## β-O₃Te
DFT (PBEsol) results
mean atomic volume: 12 Å^3/atom
experiment: volume = 11.27 Å³/atom (diffraction)

## Sr2S3 (P-1)
PET-MAD-S 1.6 (machine-learned potential) results
mean atomic volume: 26 Å^3/atom

## Al₄CdIn₂La (P4/mmm), -1.5% uniaxial strain along [110]
mBEEF results
mean atomic volume: 23 Å^3/atom

## Rh₂TaV₅ (P-4m2)
BEEF-vdW results
mean atomic volume: 14 Å^3/atom

## Nb3Ru5Co4 (Pmmm)
MACE-MPA-0 (machine-learned potential) results
mean atomic volume: 14 Å^3/atom

## NiS₆Ti₃ (R-3)
GFN1-xTB (tight binding) results
remark: doubtful: it relaxed to a cell whose proportions differ from the given one's by over 8%
mean atomic volume: 17 Å^3/atom
experiment: volume = 16.95 Å³/atom (diffraction)

## Ge₃Ni₄Si (Pm), +1.5% biaxial strain in the (010) plane
MACE-MPA-0 (machine-learned potential) results
mean atomic volume: 13 Å^3/atom

## Sc₂SeTe₂ (R-3m), +1.6% biaxial strain in the (0001) plane
r2SCAN+rVV10 results
mean atomic volume: 28 Å^3/atom

## Ag2CdCa3Ga2S8 (P1), at 8 GPa
DFT (PBEsol) results
mean atomic volume: 19 Å^3/atom

## Mg₂Se₄TeZn₃ (Imm2)
hybrid DFT (HSE06) results
mean atomic volume: 26 Å^3/atom

## AlBiLa₂O₆ (I4/m)
MACE-MPA-0+D3(BJ) (machine-learned potential) results
mean atomic volume: 14 Å^3/atom

## Mo3Pt12Al (P4/mmm)
PET-OMat-S (machine-learned potential) results
mean atomic volume: 15 Å^3/atom

## PbSi5 (Fmm2), -2% uniaxial strain along [100]
DFT (PBEsol) results
mean atomic volume: 24 Å^3/atom

## Co₄TiZr₃ (Pmmm)
DFT (r2SCAN) results
mean atomic volume: 15 Å^3/atom

## CsH₄PdRb (I-4m2)
DFT (r2SCAN) results
mean atomic volume: 23 Å^3/atom

## Ge₂SSe₂Sn (C2), C2 order with 50% unlike pairs
DFT (PBEsol) results
remark: doubtful: it relaxed to a cell whose proportions differ from the given one's by over 8%
mean atomic volume: 23 Å^3/atom

## HgLiRbTe₂ (I-4m2)
MS0 results
mean atomic volume: 32 Å^3/atom

## SrSc2FeO6 (R-3)
CHGNet 0.3.0 (machine-learned potential) results
mean atomic volume: 13 Å^3/atom

## AgCu₂PSe₄ (I-42m)
DFT (PBEsol) results
mean atomic volume: 21 Å^3/atom

## GaAlAsSb (P3m1)
DFT (r2SCAN) results
mean atomic volume: 26 Å^3/atom

## IIn₂LiTe₃ (Cm)
DFT (r2SCAN) results
mean atomic volume: 37 Å^3/atom

## Br₄PbTl₂ (C2/m)
DFT (r2SCAN) results
mean atomic volume: 36 Å^3/atom

## Si₇Sn₉ (P3m1)
DFT (r2SCAN) results
mean atomic volume: 28 Å^3/atom

## CS₂ (P4₂/mnm), at 1.5 GPa
rev-vdW-DF2 results
mean atomic volume: 22 Å^3/atom